Cu$_7$AuO$_4$ [No. 10] by MACE-MPA-0+D3(BJ) (machine-learned potential) (remark: without LO-TO splitting) -> highest optical phonon frequency at Γ 626 cm^-1
Ni$_{16}$Nb$_6$Ge$_6$Si [No. 225] by DFT-PBE -> maximum local spin moment 0.000 μ_B
GaMo$_6$As [No. 200] by DFT-PBE -> ΔE$_f$ -0.11 eV atom⁻¹
SnSi$_4$C$_5$ [No. 160] by DFT-PBEsol (remark: without LO-TO splitting) -> highest optical phonon frequency at Γ 911 cm^-1
SnSiO$_4$ [No. 65], under +6.75% shear between [001] and [010] by r2SCAN+D3(BJ) -> ε$_s$ 13.0
NiGe [No. 194] by DFT-PBE -> volume per atom 14.4 Å3/atom; vs experiment: NiGe (Pnma): volume = 13.40 Å³/atom (diffraction)
Si$_8$C$_5$Ge$_3$ [No. 8], under uniaxial strain of +2.4% in the [001] direction by PET-OMat-S (machine-learned potential) -> volume per atom 14.0 Å3/atom
AlGaN$_2$ [No. 156], biaxially strained by -3% in the (0001) plane by DFT-PBEsol -> energy relative to the unstrained structure 29.39 meV per atom, mean biaxial stress (tension positive) -14.92 GPa
beta-NaFeO2-type ZnGeN$_2$ by DFT-PBE -> volume per atom 11.7 Å3/atom; vs experiment: volume = 11.40 Å³/atom (diffraction)
HfZrTi2O8 [C222] by DFT-r2SCAN (remark: doubtful: it includes the strain energy of another functional's geometry) -> ΔE$_f$ -3.57 eV atom⁻¹
KScAg4O4 [I-4m2], at 10 GPa by DFT-r2SCAN -> m$_e$* 0.37 m_e
GeSn$_5$N$_8$ [No. 6] by GLLB-SC (remark: doubtful) -> hole effective mass (harmonic mean over directions) 2.447 m_e
NiCoSi$_2$ [No. 26], biaxially strained by -0.8% in the (001) plane by GFN1-xTB (tight binding) -> volume per atom 12.9 Å3/atom
PbTiNi$_4$O$_8$ [No. 216] by MACE-MPA-0 (machine-learned potential) (remark: not the ground state) -> longitudinal wave speed c$_L$ in a polycrystal 5.684 km/s, polycrystalline shear wave velocity 2.936 km/s, elastic-constant Debye temperature T$_D$ 435.6 K
MgS$_2$ [No. 166], C2/m before relaxation by DFT-PBE -> computed direct band gap 1.074 eV
Al$_2$Sc$_5$N$_7$ [No. 12] by SevenNet-l3i5 (machine-learned potential) -> Hill shear modulus 135.2 GPa, VRH Young's modulus 331.9 GPa